{"formula": "SrCo4InO7", "sg": "Cmc21", "xc": "r²SCAN", "maximum local spin moment [μB]": 2.790}
{"formula": "Co₂PbSb₃O₈", "sg": "No. 40", "xc": "r²SCAN", "maximum local spin moment [μB]": 2.920}
{"formula": "Hf₃CrMn₂", "sg": "No. 227", "xc": "PBE", "maximum local spin moment [μB]": 1.190}
{"formula": "NaMnH₃", "sg": "No. 221", "case": "(111)-plane biaxial strain: -1.5%", "xc": "HSE06", "remark": "not the ground state", "maximum local spin moment [μB]": 4.177}
{"formula": "Rb₅FeO₄", "sg": "No. 31", "xc": "PBE+U", "maximum local spin moment [μB]": 4.150}
{"formula": "BaMg₂FeCu₈", "sg": "No. 194", "xc": "PBE", "maximum local spin moment [μB]": 2.570}
{"formula": "Ag₂TlVO₄", "sg": "No. 31", "xc": "PBE+U", "maximum local spin moment [μB]": 0.000}
{"formula": "BaMn3Ni4O12", "sg": "Im-3", "xc": "r²SCAN", "maximum local spin moment [μB]": 3.730}
{"formula": "CrNbO₄", "sg": "No. 65", "case": "spins antiparallel between neighbouring (110) planes", "xc": "r²SCAN", "maximum local spin moment [μB]": 2.410}
{"formula": "ilmenite-type MnGeO3", "sg": "R-3", "xc": "PBE", "maximum local spin moment [μB]": 4.398, "expt.": "ordered moment 4.6 μB (for Mn, 4.2 K, time-of-flight neutron powder diffraction)"}
{"formula": "K3FeF6", "sg": "Fm-3m", "xc": "r²SCAN", "maximum local spin moment [μB]": 4.290}
{"formula": "Ca3MnO4", "sg": "C2/m", "case": "+0.5% biaxial strain in the (010) plane", "xc": "LDA+U", "maximum local spin moment [μB]": 4.578, "total energy per atom referenced to zero strain [meV atom⁻¹]": 0.544, "average in-plane stress (σxx + σyy)/2 (tensile > 0) [GPa]": 1.374}
{"formula": "VNbO₄", "sg": "No. 109", "xc": "PBE+U", "maximum local spin moment [μB]": 1.823}
{"formula": "Li₂MnVO₅", "sg": "No. 129", "xc": "PBE+U", "maximum local spin moment [μB]": 4.040}
{"formula": "FeZnTe₂", "sg": "No. 115", "case": "(001)-plane biaxial strain: +3.6%", "xc": "LDA", "maximum local spin moment [μB]": 3.029}
{"formula": "Rb₂MnTe₂", "sg": "No. 72", "case": "at a pressure of 8 GPa", "xc": "PBEsol+U", "maximum local spin moment [μB]": 4.315}
{"formula": "CdMn₂ZnSe₄", "sg": "No. 6", "xc": "PBE", "remark": "not the ground state", "maximum local spin moment [μB]": 4.335}
{"formula": "double perovskite Ba₂NiWO₆", "xc": "PBEsol", "maximum local spin moment [μB]": 1.591, "expt.": "ordered moment 2.3 μB (perovskite, for Ni, neutron diffraction)"}
{"formula": "2H-BaMnO₃", "sg": "No. 194", "xc": "PBEsol", "maximum local spin moment [μB]": 2.670, "expt.": "ordered moment 1.31 μB (for Mn, 1.7 K, neutron powder diffraction)"}
{"formula": "MnNiF4", "sg": "Cmmm", "case": "+1% biaxial strain in the (001) plane", "xc": "PBEsol", "maximum local spin moment [μB]": 4.428, "total energy per atom referenced to zero strain [meV atom⁻¹]": 0.707, "average in-plane stress (σxx + σyy)/2 (tensile > 0) [GPa]": 1.413}
{"formula": "CsCrP2Se7", "sg": "C2", "xc": "r²SCAN", "maximum local spin moment [μB]": 2.985}
{"formula": "Mn₂S₃O₉", "sg": "No. 176", "xc": "PBE+U", "maximum local spin moment [μB]": 4.440}
{"formula": "NaV₃Fe₂O₈", "sg": "No. 160", "xc": "PBE+U", "maximum local spin moment [μB]": 4.280}
{"formula": "Cr2I2ClBr3", "case": "sheet, +1% biaxial strain in its plane", "xc": "SCAN", "maximum local spin moment [μB]": 3.028}
{"formula": "CdCl2-type NiCl₂", "xc": "HSE06", "maximum local spin moment [μB]": 1.686, "expt.": "ordered moment 2.11 μB (for Ni)"}
{"formula": "FeCl₂", "case": "nanosheet", "xc": "HSEsol", "maximum local spin moment [μB]": 3.627}
{"formula": "MnO", "sg": "No. 119", "case": "+1.5% biaxial strain parallel to (001), zero out-of-plane strain", "xc": "PBE+U", "maximum local spin moment [μB]": 4.447, "expt.": "unstrained MnO (Fm-3m): ordered moment 5 μB (for Mn, neutron diffraction)"}
{"formula": "CdMnSi₂O₆", "sg": "No. 15", "xc": "PBE+U", "maximum local spin moment [μB]": 4.610}
{"formula": "Na₂LiNiO₃", "sg": "No. 136", "xc": "r²SCAN", "maximum local spin moment [μB]": 0.740}
{"formula": "Ti3Cr7Si6", "sg": "P-62m", "xc": "PBE", "maximum local spin moment [μB]": 1.750}
{"formula": "MnCoFe₄O₈", "sg": "No. 216", "xc": "PBE+U", "maximum local spin moment [μB]": 4.470}
{"formula": "CaMnSe₂", "sg": "No. 141", "xc": "LDA", "maximum local spin moment [μB]": 4.147}